Calculated properties

tetragonal tantalum tetratelluride (P4/mcc) (-3.6% biaxial strain in the (001) plane, other dimensions held) was studied in HSE06 hybrid DFT, where its computed band gap Eg equals 0.00 eV. When unstrained TaTe4 (P4/mcc) is measured, the band gap is 0 eV (metallic, no gap). rhombohedral Sc2BiAlO6 (R3) was studied in r2SCAN meta-GGA, where its computed minimum vertical band gap equals 2.941 eV. A freestanding sheet of bismuth trichloride (-1.6% uniaxial strain in its plane, at right angles to a shortest lattice vector) was studied in HSE06 hybrid DFT, where its computed band gap Eg equals 4.32 eV. orthorhombic Mo2CrN3 (Cmc21) (+1.2% biaxial strain in the (001) plane) was studied in DFT (PBEsol), where its length of lattice vector a equals 2.818 Å, its length of lattice vector b equals 14.69 Å, its lattice parameter c equals 5.418 Å, its mass density equals 8.467 g/cm³, its mean NN distance equals 2.087 Å and its shortest center-to-vertex distance in the Mo coordination polyhedron equals 2.110 Å. orthorhombic ordered Zr0.5Hf0.5Ge (Pmmn) was studied in DFT (PBE), where its density of states N(E) averaged over approximately EF ± 0.4 eV equals 0.437 states/eV per atom. Within SevenNet-0 (machine-learned potential), NiFe2 (Fm-3m) is found to have a polycrystalline longitudinal elastic wave velocity vl of 4.622 km s⁻¹, an isotropic aggregate VS of 1.731 km s⁻¹ and a θD^el of 246.8 K. In the lab, NiFe2 (alloy, Fm-3m) shows a Debye temperature of 372.7 K (from elastic constants, from ultrasonic elastic constants at 298 K). orthorhombic Nb3VCN3 (Pmm2) was studied in PET-OMat-S (machine-learned potential), where its mean atomic volume equals 10.7 Å³ per atom. orthorhombic MnFe3 (Pmm2) (-1.6% biaxial strain in the (010) plane) was studied in r2SCAN meta-GGA, where its mean atomic volume equals 9.7 Å³ per atom. Within DFT (PBEsol), orthorhombic Ba2SrTi3O9 (Amm2) (-0.8% biaxial strain in the (001) plane) is found to have a length of lattice vector a of 3.904 Å, a length of lattice vector b of 5.562 Å, a lattice parameter c of 16.93 Å, a mass density of 5.873 g/cm³ and a lattice strain perpendicular to the (001) planes of 0.495 %. Within DFT (PBEsol), monoclinic In3Ga2As2Sb3 (Cm) is found to have a shortest center-to-vertex distance in the As coordination polyhedron of 2.475 Å and a maximum first-shell bond length around arsenic of 2.648 Å. Within PET-MAD-S 1.6 (machine-learned potential), monoclinic Al2SnWO8 (Cm) (+3.38% shear strain between [100] and [010]) is found to have an E_strain of 2.457 meV/atom and a shear stress of 1.958 GPa. Within DFT (PBE), YFeO3 (Pm-3m) (on the lattice of YAlO3) is found to have a computed band gap Eg of 0.00 eV. Measurements on YFeO3 (Pnma) find a band gap of 2.6 eV (n-type electrode).